Compound  Symmetry  System  Functional  Remark  Result  lab value
monoclinic Ti2CoNiSi2  P2_1/m  -  revPBE  -  calculated band gap 0.00 eV  -
akimotoite (magnesium metasilicate)  -  -  PBE  -  energy of formation -2.70 eV per atom  formation enthalpy -1490 kJ/mol, or -3.0875 eV/atom (ilmenite, 298 K)
HfZrPtS6  -  freestanding sheet  PBE  -  highest zone-centre vibration of the computed cell 322.6 cm⁻¹  -
monoclinic NbTa3Se8  C2/m  -  r2SCAN  -  density 7.823 g/cm³; mean distance to the nearest neighbour 2.550 Å; lattice constant a 11.80 Å; lattice constant b 6.979 Å; lattice constant c 6.536 Å; β of the conventional cell 90.07 °  -
monoclinic Hf2ZrTiN4  P2/m  -  r2SCAN  -  lattice constant a 5.482 Å; lattice constant b 3.173 Å; lattice constant c 5.484 Å; β of the conventional cell 109.6 °  -
monoclinic In2Sb2SeTe5  Cm  -  PBE+D3(BJ)  doubtful  density of states within about 0.4 eV of the Fermi level 0.271 states/eV per atom  -
orthorhombic titanium orthosilicate (TiSiO4)  Cmmm  (100) slab, 9.4 Å film  PBEsol+U  -  calculated smallest direct gap 1.190 eV  -
hcp gold  -  (0001) slab, 12.0 Å film  LDA  doubtful: it includes the strain energy of another functional's geometry  surface energy 1.12 J/m²  Au (fcc, Fm-3m): mean surface energy 1.4 J/m² (solid surface tension)
tetragonal sodium lanthanum oxide (NaLaO2)  I4_1/amd  (110) slab, 10.2 Å film  PBE  -  mean distance to the nearest neighbour 2.301 Å; distance between the film's outermost nuclei 8.248 Å; shortest distance between two atoms 2.241 Å  -
Pt2Al3  P-3m1  neutral Al vacancy (11-fold site), under -0.8% of biaxial strain in the (0001) plane, 45-atom cell  PBEsol  -  mean outward shift of the defect site's first shell of neighbours -0.044 Å; largest shift of a host atom 0.174 Å  -
orthorhombic Hf3Zr  Pmm2  Nb_Zr, 12.5% Nb  PBEsol  -  density of states within about 0.4 eV of the Fermi level 0.982 states/eV per atom  -
SiSe2  -  sheet  r2SCAN  -  highest zone-centre vibration of the computed cell 497.7 cm⁻¹  -
Pt2CdZn  -  (110)-cut slab, about 8 Å thick, with Ag for the outermost Cd  PBEsol  -  work function 4.97 eV  -
cubic chromium (Cr)  Im-3m  (111) slab, 8.9 Å film  r²SCAN+rVV10  -  calculated band gap 0.00 eV  bulk Cr (Im-3m): band gap 0 eV (a metal, no gap)
delta′-niobium nitride  -  (10-10) slab, 7.8 Å film  r²SCAN+rVV10  -  calculated band gap 0.00 eV  bulk NbN (δ, cubic, Fm-3m): band gap 0 eV (a metal, no gap)
orthorhombic palladium monosilicide  -  -  PBE  -  calculated band gap 0.00 eV  band gap 0 eV (B31, a metal, no gap)
potassium (K)  -  (001)-cut slab, about 8 Å thick  rSCAN  -  work function 2.24 eV  -
orthorhombic Hf2IrPtSi2  Pmc2_1  neutral Si_Ir, 24-atom cell, from the pure elements  PET-MAD-S 1.6 (machine-learned potential)  -  defect formation energy 2.15 eV  -
tetragonal Hf3ZrCN3  I4mm  neutral Va_Hf (next to 2 C and 4 N), 32-atom cell, from the pure elements  PBE  -  defect formation energy 3.88 eV  -
3C-SiC  F-43m  (110) surface, 13.9 Å film, hydrogen-capped  revPBE  -  ionization potential 5.02 eV  -
CsCl-type GdCd  Pm-3m  (110) surface, 21.0 Å film  r2SCAN  doubtful  density of states within about 0.2 eV of the Fermi level 0.650 states/eV per atom; spin polarisation near the Fermi level 0.93 %  -
VCo3  I4/mmm  -  MEAM (force field)  doubtful: it relaxed to a cell whose proportions differ from the given one's by over 8%  volume 11.2 Å³ per atom  VCo3 (P6/mmm): volume 11.21 Å³/atom (diffraction)
orthorhombic NbWSe4  Pmmn  neutral Li_i, 24-atom cell, from the pure elements  MACE-MPA-0 (machine-learned potential)  doubtful: it includes the strain energy of another functional's geometry  defect formation energy -0.74 eV  -
tetragonal silica (SiO2)  I-4  (110) slab, 6.3 Å film  HSE06@PBE  -  electron affinity 4.21 eV  SiO2 (phase not stated): electron affinity 0.9 eV
InGaP2  P3m1  (11-20) surface, 6.0 Å film  LAK  -  electron affinity 4.30 eV  -
orthorhombic TaMoCo2  Pmmm  (110) slab, 4.3 Å film  PBEsol  -  work function 4.88 eV  -
rhombohedral Sn3GeTe4  R3m  neutral O_i, 32-atom cell, from the pure elements  PBEsol  -  defect formation energy -0.80 eV  -
hexagonal magnesium tin nitride (MgSnN2)  P-6m2  S_N (next to 3 Mg and 2 Sn), 1 in 16  SCAN  -  density of states within about 0.4 eV of the Fermi level 0.045 states/eV per atom  -
orthorhombic titanium monosilicide (TiSi)  Cmmm  (100) slab, 7.3 Å film  LDA  -  work function 4.14 eV  -
CuH2AsO4  Pna21  neutral H vacancy (site 1 of 2), 32-atom cell  PBE  -  mean outward shift of the defect site's first shell of neighbours 0.321 Å; largest shift of a host atom 0.356 Å  -
trigonal CdHg2Se3  P3m1  Bi_Hg (site 1 of 2), 1 in 8  PBEsol  -  lattice constant a 4.372 Å; lattice constant c 10.75 Å; mean distance from the doped site to its 4 nearest neighbours 2.836 Å; change in volume per atom 3.108 %  -
trigonal WMoN2  P3m1  (11-20) slab, 8.7 Å film  PBEsol  -  surface energy 1.53 J/m²  -